α-rhodium(III) oxide, +1% (0001) biaxial strain
functional: PET-OMat-S (machine-learned potential)
remark: without LO-TO splitting
maximum zone-center phonon frequency (no LO-TO splitting): 585 1/cm

willemite-II silicon nitride [No. 220], +1% (001) biaxial strain
functional: DFT (PBE)
remark: without LO-TO splitting
maximum zone-center phonon frequency (no LO-TO splitting): 896 1/cm
expt.: unstrained Si3N4 (P63/m): highest zone-centre phonon 1047 cm⁻¹ (Raman)

TaWAs$_{2}$ [No. 25], -1.2% (100) biaxial strain
functional: DFT (PBEsol)
remark: without LO-TO splitting
maximum zone-center phonon frequency (no LO-TO splitting): 279 1/cm

A15 trichromium silicide
functional: DFT (r2SCAN)
remark: without LO-TO splitting
maximum zone-center phonon frequency (no LO-TO splitting): 430 1/cm

hexagonal zinc telluride [No. 186]
functional: DFT (PBEsol)
remark: without LO-TO splitting
maximum zone-center phonon frequency (no LO-TO splitting): 184 1/cm
expt.: ZnTe (zinc blende, F-43m): highest zone-centre phonon 177 cm⁻¹ (single crystal, 300 K, off-resonance Raman)

SnGe [P63mc], +1.6% uniaxial strain along [11-20]
functional: DFT (r2SCAN)
remark: without LO-TO splitting
maximum zone-center phonon frequency (no LO-TO splitting): 234 1/cm

CdZnO$_{2}$ [No. 160]
functional: DFT (PBE)
remark: without LO-TO splitting
maximum zone-center phonon frequency (no LO-TO splitting): 513 1/cm

Hf$_{2}$Ti$_{3}$O$_{10}$ [No. 12]
functional: MACE-MPA-0 (machine-learned potential)
remark: without LO-TO splitting
maximum zone-center phonon frequency (no LO-TO splitting): 662 1/cm

NiFe [No. 221], at 5 GPa
functional: EAM (force field)
remark: without LO-TO splitting
maximum zone-center phonon frequency (no LO-TO splitting): 284 1/cm

rock-salt sodium bromide [No. 225], +1% [001] uniaxial strain
functional: DFT (PBE)
remark: without LO-TO splitting
maximum zone-center phonon frequency (no LO-TO splitting): 129 1/cm
expt.: NaBr (Fm-3m): highest zone-centre phonon 135 cm⁻¹ (film, far-infrared transmission)

NaLi$_{2}$Sb [No. 225]
functional: PBE+D4
remark: without LO-TO splitting
maximum zone-center phonon frequency (no LO-TO splitting): 299 1/cm

SiGe [No. 156], at 2 GPa
functional: Tersoff (force field)
remark: without LO-TO splitting
maximum zone-center phonon frequency (no LO-TO splitting): 523 1/cm
expt.: Si0.5Ge0.5 (diamond-type random alloy, Fd-3m): highest zone-centre phonon 490 cm⁻¹ (film, 300 K, Raman scattering)

rock-salt vanadium nitride [No. 225]
functional: GFN1-xTB (tight binding)
remark: without LO-TO splitting
maximum zone-center phonon frequency (no LO-TO splitting): 350 1/cm

BeCo [No. 221]
functional: PET-OMat-S (machine-learned potential)
remark: without LO-TO splitting
maximum zone-center phonon frequency (no LO-TO splitting): 522 1/cm

MgCoO2 [P3m1]
functional: rigid-ion Morse (force field)
remark: not the ground state; without LO-TO splitting
maximum zone-center phonon frequency (no LO-TO splitting): 609 1/cm

SnSi$_{4}$Ge$_{5}$ [No. 160]
functional: PET-OMAD-S (machine-learned potential)
remark: without LO-TO splitting
maximum zone-center phonon frequency (no LO-TO splitting): 392 1/cm

PbZnSe$_{2}$, 2D sheet, ε$_{biax}$ = +4.5% in plane
functional: DFT (LDA)
remark: without LO-TO splitting
maximum zone-center phonon frequency (no LO-TO splitting): 225 1/cm

ZrTa$_{2}$ [No. 139], -3% [001] uniaxial strain
functional: PET-MAD-S 1.6 (machine-learned potential)
remark: without LO-TO splitting
maximum zone-center phonon frequency (no LO-TO splitting): 148 1/cm

CuPt-ordered In$_{2}$PAs
functional: PET-OMat-S (machine-learned potential)
remark: without LO-TO splitting
maximum zone-center phonon frequency (no LO-TO splitting): 288 1/cm

CsCl-type MgLa
functional: PET-OMAD-S (machine-learned potential)
remark: without LO-TO splitting
maximum zone-center phonon frequency (no LO-TO splitting): 192 1/cm

Ga3PSb2 [Imm2], -1.2% biaxial strain in the (010) plane
functional: MACE-MPA-0 (machine-learned potential)
remark: without LO-TO splitting
maximum zone-center phonon frequency (no LO-TO splitting): 343 1/cm

NiAs-type MgTe [P63/mmc]
functional: DFT (PBEsol)
remark: without LO-TO splitting
maximum zone-center phonon frequency (no LO-TO splitting): 306 1/cm

Sn$_{2}$Ge$_{2}$Se$_{3}$Te [No. 123]
functional: DFT (LDA)
remark: without LO-TO splitting
maximum zone-center phonon frequency (no LO-TO splitting): 147 1/cm

InGaAs$_{2}$ [No. 156], under biaxial strain of -1.5% in the (0001) plane, other dimensions fixed
functional: DFT (PBEsol)
remark: without LO-TO splitting
maximum zone-center phonon frequency (no LO-TO splitting): 255 1/cm